With PBE+U, we obtain for the (001) surface of rutile TiO2 (space group P42/mnm) (4.4 Å film) an ionization potential of 5.30 eV. In the lab, the (001) surface of TiO2 (P42/mnm) shows an ionisation energy of 7.57 eV (single crystal, (001) face, UPS work function plus XPS valence-band edge).
With HSE06@PBE, we obtain for a (010)-oriented surface of In2GaP2As (space group Imm2, no. 44) (18.4-Å-thick slab) an ionization potential of 5.34 eV.
Calculations on a (100)-oriented surface of rutile tin dioxide (space group P42/mnm, no. 136) (9.7-Å-thick slab) with PBE yield an ionization potential of 8.00 eV. As measured, SnO2 (P42/mnm) has an ionisation energy of 7.9 eV.
Calculations on a (100)-oriented surface of ordered ZnS0.6Se0.2Te0.2 (space group Imm2, no. 44) (6.0-Å-thick slab) with PBE yield an ionization potential of 5.14 eV.
With revPBE, we obtain for a (11-20)-oriented surface of SnSi2Ge3 (space group P3m1, no. 156) (slab thickness 4.1 Å, H-passivated) an ionization potential of 4.86 eV.
Calculations on a film with its surfaces parallel to the (110) planes of magnesium oxide (MgO) (~8 Å thick) with PBE+D3(BJ) yield an ionization potential of 5.44 eV.
Calculations on a (10-10)-oriented surface of silver bifluoride (AgHF2) (space group R-3m, no. 166) (8.9-Å-thick slab) with PBE yield an ionization potential of 6.36 eV.
Calculations on a film with its surfaces parallel to the (110) planes of indium phosphide (InP) (about 10 Å thick, with antimony in place of the outermost phosphorus) with r²SCAN+rVV10 yield an ionization potential of 4.45 eV.
Calculations on the (10-10) surface of wurtzite GaN (space group P63mc) (11.2 Å film) with HSE06@PBE yield an ionization potential of 6.53 eV. In the lab, GaN (P63mc) shows an ionisation energy of 7.5 eV (p-type; sum of electron affinity and band gap).
Calculations on a 2D sheet of ZrSn3Se8 (space group P-3m1, no. 164) (2L) with r²SCAN+D3(BJ) yield an ionization potential of 6.37 eV.
Calculations on the (11-20) surface of InAl3N4 (space group P3m1) (6.4 Å film) with PBEsol yield an ionization potential of 5.50 eV.
Calculations on a (100)-oriented surface of ordered Cd0.4Zn0.6Se0.8Te0.2 (space group Imm2, no. 44) (6.3-Å-thick slab) with LDA yield an ionization potential of 5.58 eV.
With PBEsol, we obtain for a 2D sheet of BiSbSe2Te (space group R3m, no. 160) (1-layer slab) an ionization potential of 5.61 eV.
Calculations on a (001)-oriented surface of ordered Ge0.5Si0.5O2 (space group P2/c, no. 13) (7.0-Å-thick slab) with vdW-DF-C09 yield an ionization potential of 7.17 eV.
Calculations on a 2D sheet of 3R-tungsten disulfide (4L) with vdW-DF (remark: doubtful) yield an ionization potential of 5.30 eV. When WS2 (R3m) is measured, the ionisation energy is 5.74 eV (film, 1 layer).
With HSE06@PBE, we obtain for a (001)-oriented surface of orthorhombic lithium magnesium nitride (10.0-Å-thick slab) an ionization potential of 3.65 eV.